Formula & Space group & Case & Functional & Remark & Result & expt. \\
\hline
α-BeH2 & Ibam & - & r2SCAN+D3, Reuss's bound, as under hydrostatic pressure & - & incompressibility 28 GPa & - \\
hcp Re & - & - & r2SCAN+rVV10 & - & incompressibility 401 GPa & bulk modulus = 364.6 GPa (hcp, 298 K) \\
EuO & Fm-3m & - & optB88-vdW & - & elastic tensor component C33 220 GPa; elastic tensor component C44 55.0 GPa; elastic tensor component C66 55.0 GPa & C44 = 54.2 GPa (78 K) \\
cubic Y2O3 & Ia-3 & - & r2SCAN+D4 & - & polycrystalline shear modulus G 66.4 GPa; effective isotropic Young modulus Y 174 GPa; ν_iso 0.308; elastic tensor component C11 224 GPa; elastic tensor component C12 114 GPa; elastic tensor component C13 114 GPa & shear modulus = 67 GPa, Young's modulus = 173 GPa (cubic), Poisson's ratio = 0.3, C11 = 224 GPa (cubic), C12 = 101 GPa (cubic, single crystal, 298 K) \\
alpha-NiS & P63/mmc & - & r2SCAN0 & - & elastic tensor component C33 197 GPa; elastic tensor component C44 45.1 GPa; elastic tensor component C66 58.1 GPa & - \\
2H-WSe2 & P63/mmc & - & BLYP & it relaxed far from the starting structure; the highest of several in any direction & longitudinal optical phonon frequency at the Γ point 281 cm^-1 & - \\
zinc-blende GaP & - & - & PET-MAD, harmonic, on a structure that the potential relaxed and DFT didn't & without LO-TO splitting & maximum zone-center phonon frequency (no LO-TO splitting) 349 cm^-1 & highest zone-centre phonon = 364.8 cm⁻¹ (far-infrared ellipsometry) \\
hexagonal Laves phase GdRu2 & - & - & r2SCAN+D4 & - & average volume per atom 17.8 Å³/atom & - \\
rock-salt RbBr & Fm-3m & - & AM05 & without LO-TO splitting & maximum zone-center phonon frequency (no LO-TO splitting) 74 cm^-1 & RbBr (Fm-3m): highest zone-centre phonon = 88 cm⁻¹ (film, far-infrared transmission) \\
B2 YMg & - & - & MS2 & - & ΔEf -0.13 eV/atom & formation enthalpy = -25.2 kJ/mol (powder) \\
Ni2Mo3O8 & P63mc & - & vdW-DF3-opt2 & - & a-axis length 5.757 angstrom; cell length c 9.734 angstrom & a = 5.757, c = 9.88 Å (300 K, powder diffraction) \\
calcite-type FeCO3 & - & - & BEEF-vdW & - & spin magnetic moment μS on the iron atom 3.40 Bohr magnetons & ordered moment = 5 μB (calcite type, for Fe, neutron diffraction) \\
CeRu2Si2 & I4/mmm & - & HSEsol & in its own antiferromagnetic order & net magnetization 0.00 μB per atom & - \\
FeSi-type OsSi & P213 & r²SCAN-relaxed geometry & r2SCAN0 & - & calculated bandgap 1.91 eV & band gap = 0.34 eV (cubic) \\
perovskite LaRhO3 & - & - & PBE+D3 & - & ΔEf -2.17 eV/atom & - \\
B31 RhGe & - & - & revTPSS & - & a-axis length 5.700 angstrom; unit cell dimension b 3.166 angstrom; cell length c 6.519 angstrom & a = 5.7, b = 3.25, c = 6.48 Å (diffraction, on the paper's own axes) \\
K4Nb6O17 & Pna21 & r²SCAN-relaxed geometry & G0W0@HSE06 & - & calculated direct band gap 5.11 eV & band gap = 3.4 eV (layered structure) \\
K2Hg3Sn2S8 & Aea2 & geometry optimized at the r²SCAN+rVV10 level & HSE06 with spin-orbit coupling & - & calculated bandgap 2.13 eV & band gap = 2.39 eV (α, orthorhombic) \\
monoclinic Bi2O3 & - & - & GGA-PBE & - & compressional wave velocity vp 3.01 km/s; speed of sound (shear) 1.75 km/s; θD 219 K & Debye temperature = 316 K (α) \\
AlB2-type HfB2 & P6/mmm & - & SCAN & - & elastic tensor component C33 463 GPa; elastic tensor component C44 269 GPa; elastic tensor component C66 277 GPa & - \\
Li2O & Fm-3m & on the r2SCAN structure & G0W0@r2SCAN & - & calculated bandgap 8.21 eV & band gap = 8.0 eV \\
orthorhombic IrSi & - & - & OFR2 & - & average volume per atom 14.1 Å³/atom & volume = 13.99 Å³/atom (diffraction) \\
CaTiSiO5 & C2/c & - & optB88-vdW & - & ΔEf -3.31 eV/atom & CaTiSiO5 (P21/c): formation enthalpy = -613.95 kcal/mol (298 K) \\
K2EuGeSe5 & P21/c & - & r2SCAN+D3 & - & calculated bandgap 0.30 eV & band gap = 1.84 eV (monoclinic) \\
CoCO3 & R-3c & - & MS2, Reuss's bound, as under hydrostatic pressure & - & incompressibility 126 GPa & bulk modulus = 125 GPa (calcite structure, powder, 300 K, high-pressure energy-dispersive XRD) \\
LiN3 & C2/m & - & r2SCANh & - & calculated bandgap 4.95 eV & - \\
Ce3Pd3Bi4 & I-43d & - & BEEF-vdW & - & compressional wave velocity vp 3.27 km/s; speed of sound (shear) 1.70 km/s; θD 190 K & - \\
smithsonite (ZnCO3) & R-3c & - & GGA-PBE & - & a-axis length 4.711 angstrom; cell length c 15.264 angstrom & a = 4.653, c = 15.026 Å (smithsonite) \\
AgInTe2 & I-42d & geometry optimized at the r²SCAN+rVV10 level & r2SCAN+rVV10 with independent particles and r2SCAN+rVV10's gap & at long wavelengths & index of refraction (n) 3.19; refractive index anisotropy (Δn) 0.00114 & refractive index = 3.4 (chalcopyrite) \\
Bi2Ge3O9 & P63/m & - & AM05 & - & calculated bandgap 3.14 eV & - \\
YAu3 & Pmmn & - & HSE & - & ΔEf -0.72 eV/atom & - \\
Ca10Ge16B6O51 & Pba2 & - & HSEsol & - & a-axis length 14.997 angstrom; unit cell dimension b 26.173 angstrom; cell length c 4.691 angstrom & - \\